Computed values

Compound	Space group	Case	Functional	Remark	Result	measured
Tl2HgSnTe4(100)	I-42m	12.6 Å thick film	optB88-vdW	-	computed smallest direct gap 0.826 eV	-
GaAl3As2Sb2	P-4m2	neutral Sb-site vacancy, 32 atoms/cell	r2SCAN meta-GGA	doubtful	net spin moment of the cell 0.481 μB; largest spin moment on one atom 0.064 μB	-
PtPdS4	C2/m	-	r²SCAN+D3(BJ)	-	lattice constant a 11.13 Å; lattice constant b 3.517 Å; lattice constant c 6.088 Å; density 6.092 g/cm³; mean distance to the nearest neighbour 2.381 Å; β of the conventional cell 100.5 °	-
ZrNbFe2Co2	Imm2	-	GGA-PBEsol	doubtful	net moment 0.48 μB/atom	-
Ga3Al3P4Sb2	Cm	neutral Ga interstitial, 36-atom cell	HSE06 hybrid DFT	-	computed widest gap near the Fermi level 1.260 eV; computed gap between filled and empty levels 0.000 eV	-
YScN2	C2/m	(010) surface, 9.9 Å film	GGA-PBEsol	-	electron affinity 2.59 eV	-
MgMnPd6	I4mm	neutral Mg-site vacancy, 32 atoms/cell	r²SCAN+rVV10	doubtful	net spin moment of the cell 22.33 μB	-
HgZnSe2	I-42d	-	GGA-PBEsol	-	bulk modulus 58 GPa	-
Rb2CuAgHfTe4	C222	-	r2SCAN meta-GGA	-	mean distance from Ag to its 4 nearest neighbours 2.837 Å	-
MgZn7S5Se3	P3m1	neutral antisite S on the Se sublattice (site 3 of 3), 48-site supercell, all Δμ = 0 relative to the elemental phases	DFT-LDA	doubtful: it includes the strain energy of another functional's geometry	defect formation energy -0.68 eV	-
NbRu2Al	Fm-3m	Cd substituting for Ru, 1 in 16	PET-OMat-S (machine-learned potential)	-	substitution energy 2.88 eV	-
TaMoN2(11-20)	P-3m1	5.7 Å thick film	r2SCAN meta-GGA	-	work function 3.68 eV	-
HfTiNi2Cu2Ga2	P-4m2	neutral Ti-site vacancy, 32 atoms/cell	HSE06 hybrid DFT	-	density of states within about 0.4 eV of the Fermi level 0.329 states/eV per atom	-
Pb2SSe(001)	I4_1/amd	9.0 Å thick film	HSE06 hybrid DFT	-	computed smallest direct gap 1.192 eV	bulk PbS0.5Se0.5 (alloy, Fm-3m): band gap 0.33 eV (300 K)
Y3Au2Al7	R-3m	-	WC	-	density of states within about 0.4 eV of the Fermi level 0.382 states/eV per atom	-
In6GaP7	P1	S substituting for P (site 2 of 4), 1 in 14	DFT-LDA	doubtful: it includes the strain energy of another functional's geometry	substitution energy -0.11 eV	-
Pd3NiSe6	R3	neutral Pd-site vacancy (site 1 of 3), 30 atoms/cell	HSE12s	-	density of states within about 0.4 eV of the Fermi level 0.420 states/eV per atom	-
Rh3Sn4	-	(100) film, roughly 12 Å in thickness, outermost Rh sites occupied by Ni	HSE06 hybrid DFT	-	density of states within about 0.2 eV of the Fermi level 0.402 states/eV per atom	-
A15 Nb3Ge	Pm-3n	Fe substituting for Ge, 1 in 8	DFT-LDA	doubtful: it includes the strain energy of another functional's geometry	substitution energy 1.04 eV	-
InGa5Sb6	R3	neutral Sb interstitial, 24-site supercell, all Δμ = 0 relative to the elemental phases	r²SCAN+SOC	doubtful: it includes the strain energy of another functional's geometry	defect formation energy 3.33 eV	-
VCoNi3Si7	Amm2	-	r2SCAN meta-GGA	-	density of states within about 0.4 eV of the Fermi level 0.343 states/eV per atom	-
Y2ZnAl	Amm2	neutral Zn-site vacancy, 24-site supercell, all Δμ = 0 relative to the elemental phases	GGA-PBEsol	-	defect formation energy 1.66 eV	-
Ga3As2Sb(110)	Cmc2_1	4.0 Å thick film	DFT-LDA	doubtful: it includes the strain energy of another functional's geometry	surface energy 0.55 J/m2	-
Sr2MgPd4Sb3	P-4m2	neutral Sb-site vacancy (4-fold site), 30-site supercell, all Δμ = 0 relative to the elemental phases	r2SCAN meta-GGA	doubtful: the cell's symmetry or starting geometry may have kept it from a lower structure	defect formation energy 3.66 eV	-
Ca3GeN3	R-3	neutral Ca-site vacancy, 28 atoms/cell	GGA-PBEsol	doubtful	computed widest gap near the Fermi level 0.488 eV	-
AgAu3Cu2Ga4	Amm2	-	r2SCAN meta-GGA	-	energy of formation -0.05 eV/atom	-
Zr3Pd5(110)	P4/mmm	12.2 Å thick film	GGA-PBEsol	-	surface energy 1.62 J/m2	-
YNbSi	I4/mmm	-	GGA-PBEsol	-	volume 20.0 Å³/atom	-
Cu7Zn	Fm-3m	neutral antisite Zn on the Cu sublattice (next to 10 Cu and 2 Zn), 32 atoms/cell	HSE06 hybrid DFT	-	density of states within about 0.4 eV of the Fermi level 0.216 states/eV per atom	-
YSc2Te4	-	(001) film, about 13 Å thick, orientation given in the ordered crystal's axes, with selenium in place of the outermost tellurium	r2SCAN meta-GGA	-	computed band gap 0.00 eV	-
Hf2Ni2Zn3(100)	C2/m	8.2 Å thick film	r2SCAN meta-GGA	-	mean distance to the nearest neighbour 2.430 Å; distance between the film's outermost nuclei 6.235 Å; shortest distance between two atoms 2.404 Å	-
Sr2Ag(100)	Pnma	8.8 Å thick film	DFT-LDA	-	density of states within about 0.2 eV of the Fermi level 0.783 states/eV per atom	-